First-principles data

With LDA, we obtain for Hf2CS in R3m a volume of 14.1 Å³ per atom.

Calculations on In7P5Sb2 in R3m with GFN1-xTB (tight binding) yield a volume of 28.5 Å³ per atom.

With LAK, we obtain for Be2Zr in P6/mmm a volume of 14.0 Å³ per atom.

Calculations on B2 nickel monoaluminide with HSE06 yield a volume of 11.8 Å³ per atom. Measurements on NiAl (Pm-3m) find a volume of 11.96 Å³/atom (diffraction).